Computed values

Within r2SCAN+rVV10, AgInO(AsO4) (C2/c, #15) is found to have an atomic volume of 13.8 Å^3/atom.
1T-VSe2 (P-3m1, #164) was studied in r2SCAN+D4, where its atomic volume equals 20.8 Å^3/atom.
Cs3Hg2SnBi (P21/m) was studied in DFT (r2SCAN), where its atomic volume equals 46.5 Å^3/atom.
Ruddlesden-Popper Ba3Zr2S7 (P42/mnm, #136) was studied in r2SCAN+rVV10, where its atomic volume equals 26.6 Å^3/atom. When it is measured, the volume is 26.32 Å³/atom (153 K, diffraction).
Li3O (Pmmn, #59) (without spin polarization) was studied in DFT (r2SCAN), where its atomic volume equals 11.2 Å^3/atom.
Sr3AuPO2 (P-3, #147) was studied in DFT (r2SCAN), where its atomic volume equals 20.7 Å^3/atom.
Within DFT (r2SCAN), hexagonal MnNiGe (P63/mmc, #194) is found to have an atomic volume of 13.1 Å^3/atom.
Within r2SCAN+rVV10, YInHfTe5 (P3) is found to have an atomic volume of 34.4 Å^3/atom.
FeGa2O4 (Imma) was studied in r2SCAN+U, where its atomic volume equals 10.4 Å^3/atom.
MnSb2Se5 (R-3m) was studied in r2SCAN+rVV10, where its atomic volume equals 24.7 Å^3/atom.
Within DFT (r2SCAN), MnHfN2 (P63mc) is found to have an atomic volume of 12.3 Å^3/atom.
Cu3VS3 (Cmm2) was studied in r2SCAN+rVV10, where its atomic volume equals 17.7 Å^3/atom.
anti-PbO-type CoSe was studied in r2SCAN+rVV10, where its atomic volume equals 18.5 Å^3/atom. Experiment gives CoSe (P63/mmc) a volume of 15.12 Å³/atom (diffraction).
Within r2SCAN+U+rVV10, HoCoFeCl7 (C2/m) is found to have an atomic volume of 22.5 Å^3/atom.
Fe4AlGeO8 (P213, #198) was studied in DFT (r2SCAN), where its atomic volume equals 10.3 Å^3/atom.
BiSb2S5 (C2) was studied in r2SCAN+rVV10, where its atomic volume equals 25.2 Å^3/atom.
Zn3AlCrN4 (P1) was studied in DFT (r2SCAN), where its atomic volume equals 11.6 Å^3/atom.
TlOsO3 (R-3, #148) was studied in r2SCAN+rVV10, where its atomic volume equals 16.3 Å^3/atom.
Within DFT (r2SCAN), V2CS2 (P-3m1, #164) is found to have an atomic volume of 14.1 Å^3/atom.
Within DFT-PBEsol, NiPd3Cu2 (Cmmm) is found to have an atomic volume of 12.9 Å^3/atom.
Within DFT (r2SCAN), ZrN (P63/mmc, #194) (without spin polarization) is found to have an atomic volume of 12.3 Å^3/atom. Experiment gives ZrN (Fm-3m) a volume of 11.99 Å³/atom (diffraction).
Within SCAN, BiNbO4 (R3, #146) is found to have an atomic volume of 19.9 Å^3/atom. Experimentally, BiNbO4 (P-1) has a volume of 13.55 Å³/atom (diffraction).
SrLaAl (I4/mmm, #139) was studied in DFT (r2SCAN), where its atomic volume equals 36.2 Å^3/atom.
Within DFT (r2SCAN), WMnB (Fmmm, #69) is found to have an atomic volume of 11.4 Å^3/atom.
Zn3O2Se (Cc, #9) was studied in r2SCAN+rVV10, where its atomic volume equals 14.5 Å^3/atom.
Within DFT (r2SCAN), Al2Se3 (Cc, #9) is found to have an atomic volume of 25.4 Å^3/atom. Experimentally, it has a volume of 24.63 Å³/atom (diffraction).
Within r2SCAN+rVV10, ordered LiIn0.5Ga0.5Se2 (I-4, #82) is found to have an atomic volume of 24.4 Å^3/atom.
YScZrO5 (P-1, #2) was studied in DFT (r2SCAN), where its atomic volume equals 12.5 Å^3/atom.
Within r2SCAN+rVV10, BiB2Se6 (P-1, #2) is found to have an atomic volume of 23.5 Å^3/atom.
ordered Ag2FeIn0.5Al0.5O4 (C2/m, #12) was studied in DFT (r2SCAN), where its atomic volume equals 12.6 Å^3/atom.
Within DFT (r2SCAN), Ca2ZrO3 (C2/m) is found to have an atomic volume of 13.9 Å^3/atom.
Pb3S (Pbcm, #57) was studied in r2SCAN+rVV10, where its atomic volume equals 28.5 Å^3/atom.